Calculated properties

PBE predicts that niobium phosphide (NbP) [I41md] has a cell parameter a of 3.342 Å, a c-axis length of 11.45 Å, a mass density of 6.438 g/cm^3, an average nearest-neighbor distance of 2.542 Å, a smallest first-neighbour distance of phosphorus of 2.542 Å and a first-shell P bond distance (max.) of 2.545 Å. In the lab, it shows a = 3.335, c = 11.379 Å (non-centrosymmetric tetragonal, 300 K, powder XRD) and a density of 6.5 g/cm³ (tetragonal, 298 K). PBE gives ordered Na0.25Rb0.75H [Pmmm] a cell parameter a of 4.014 Å, a lattice constant b of 5.837 Å, a c-axis length of 8.234 Å, a mass density of 2.439 g/cm^3, an average nearest-neighbor distance of 2.784 Å and a smallest first-neighbour distance of rubidium of 2.806 Å. rev-vdW-DF2 gives an atomically thin sheet of ordered GeS0.25Se0.25Te0.5 a cell parameter a of 4.040 Å, a lattice constant b of 4.301 Å, an average nearest-neighbor distance of 2.600 Å, a thickness between the outermost atoms of 8.703 Å, a smallest first-neighbour distance of germanium of 2.420 Å and a first-shell Ge bond distance (max.) of 2.795 Å. PBE predicts that Pd3Rh3SbBi5 [Cm] (under uniaxial strain of +2.4% in the [010] direction) has a cell parameter a of 13.45 Å, a lattice constant b of 4.349 Å, a c-axis length of 9.161 Å, a mass density of 11.17 g/cm^3, an average nearest-neighbor distance of 2.775 Å and a smallest first-neighbour distance of rhodium of 2.724 Å. PBE+D3(BJ) gives SnSeTe [P3m1] (under uniaxial strain of -2.25% in the [1-100] direction) a cell parameter a of 4.049 Å, a c-axis length of 5.638 Å, a mass density of 6.670 g/cm^3, an average nearest-neighbor distance of 2.875 Å, a smallest first-neighbour distance of tellurium of 2.960 Å and a first-shell Te bond distance (max.) of 3.286 Å. PBE gives Ru4Co intermetallic [R-3m] ((0001) plane strained biaxially by -2.4%) a cell parameter a of 2.610 Å, a c-axis length of 32.72 Å, a mass density of 11.96 g/cm^3, an average nearest-neighbor distance of 2.601 Å, a smallest first-neighbour distance of ruthenium of 2.595 Å and a first-shell Ru bond distance (max.) of 2.689 Å. PBE gives ordered Si0.5Ge0.4Sn0.1 [R3m] ((0001) plane strained biaxially by -1.6%) a cell parameter a of 3.954 Å, a c-axis length of 49.84 Å, a mass density of 4.057 g/cm^3, an average nearest-neighbor distance of 2.420 Å, a smallest first-neighbour distance of silicon of 2.365 Å and a first-shell Si bond distance (max.) of 2.427 Å. PBEsol gives magnesium silver chloride (MgAg6Cl8) [Fm-3m] a cell parameter a of 10.86 Å, a mass density of 4.960 g/cm^3, an average nearest-neighbor distance of 2.623 Å, a smallest first-neighbour distance of chlorine of 2.520 Å and a first-shell Cl bond distance (max.) of 2.721 Å. r²SCAN predicts that Al2InBP4 [P3m1] has a cell parameter a of 3.774 Å, a c-axis length of 12.68 Å, a mass density of 3.223 g/cm^3, an average nearest-neighbor distance of 2.254 Å, a smallest first-neighbour distance of aluminum of 2.334 Å and a first-shell Al bond distance (max.) of 2.380 Å. PBEsol predicts that GaInNAs [Pm] (under uniaxial strain of +0.5% in the [010] direction) has a cell parameter a of 6.074 Å, a lattice constant b of 3.679 Å, a c-axis length of 6.658 Å, a mass density of 6.105 g/cm^3, an average nearest-neighbor distance of 2.145 Å and a smallest first-neighbour distance of gallium of 1.980 Å. PBEsol gives ordered LiGaSe1.5S0.5 [Cm] ((001) plane strained biaxially by +2%) a cell parameter a of 13.65 Å, a lattice constant b of 4.007 Å, a c-axis length of 6.680 Å, a mass density of 3.911 g/cm^3, an average nearest-neighbor distance of 2.353 Å and a smallest first-neighbour distance of gallium of 2.277 Å. PBE predicts that Fe3GaBi intermetallic [R-3m] has a cell parameter a of 5.364 Å, a c-axis length of 18.62 Å, a mass density of 9.584 g/cm^3, an average nearest-neighbor distance of 2.574 Å, a smallest first-neighbour distance of bismuth of 2.718 Å and a first-shell Bi bond distance (max.) of 3.525 Å. rev-vdW-DF2 predicts that 2H-PbI2 ((0001) plane strained biaxially by +1.5%) has a cell parameter a of 4.640 Å, a c-axis length of 6.916 Å, a mass density of 5.937 g/cm^3, an average nearest-neighbor distance of 3.260 Å, a smallest first-neighbour distance of iodine of 3.260 Å and a first-shell I bond distance (max.) of 3.260 Å. Experiment gives unstrained PbI2 (P-3m1) a = 4.54 Å and a density of 6.207 g/cm³ (specific gravity). r²SCAN gives NiFeP2Cl2 [Pm] (P = 6 GPa) (remark: doubtful: two programs disagree under PBEsol) a cell parameter a of 5.217 Å. PBE predicts that TaMoCo6 [P4/mmm] (+1.5% biaxial strain in the (001) plane) has a cell parameter a of 3.663 Å, a c-axis length of 7.122 Å, a mass density of 10.95 g/cm^3, an average nearest-neighbor distance of 2.538 Å, a smallest first-neighbour distance of tantalum of 2.589 Å and a first-shell Ta bond distance (max.) of 2.590 Å. r²SCAN predicts that Ta2La3N3O4 [I-4m2] (under uniaxial strain of -0.75% in the [110] direction) has a cell parameter a of 4.035 Å, a c-axis length of 20.78 Å, a mass density of 8.682 g/cm^3, an average nearest-neighbor distance of 2.172 Å, a smallest first-neighbour distance of oxygen of 2.024 Å and a first-shell O bond distance (max.) of 2.327 Å.